Calculated properties

| formula | symmetry | system | functional | remark | result | lab value |
|---|---|---|---|---|---|---|
| CaPd2Ti | P4/mmm, no. 123 | - | MS2 | doubtful: it includes the strain energy of another functional's geometry | formation energy from the elements -0.55 eV per atom | - |
| YPd7 | Fm-3m | - | GFN1-xTB (tight binding) | - | longitudinal wave velocity of the polycrystalline aggregate 4.034 km s⁻¹; polycrystalline transverse sound velocity 1.760 km s⁻¹; Debye temperature from elastic wave velocities 231.6 K | - |
| GaLiO4Zn2 | I-42m, no. 121 | - | v2-sregTM | - | electron effective mass m* 0.28 m_e | - |
| AlCoIrTa | R3m, no. 160 | -3% biaxial strain in the (110) plane | DFT-r2SCAN | - | out-of-plane strain ε⊥ for the (110) orientation 2.413 % | - |
| Ga3Sr2Zn | Pmm2, no. 25 | - | DFT-PBEsol | doubtful: it relaxed to a cell whose proportions differ from the given one's by over 8% | bulk modulus 43 GPa | - |
| TiTa2N | P4/nmm | - | PET-OMAD-S (machine-learned potential) | - | average volume per atom 13.8 Å³ per atom | - |
| wurtzite BAs | P63mc | -0.5% biaxial strain in the (10-10) plane | BEEF-vdW | - | average volume per atom 13.9 Å³ per atom | unstrained BAs (F-43m): volume 13.63 Å³/atom (diffraction) |
| H6PdPt | R-3, no. 148 | -1.6% biaxial strain in the (10-10) plane | TM | - | electronic DOS in a window of about ±0.2 eV centered on the Fermi energy 0.149 states/eV per atom; energy difference ΔE with respect to the unstrained lattice 0.908 meV atom⁻¹; mean in-plane stress (negative in compression) -1.284 GPa | - |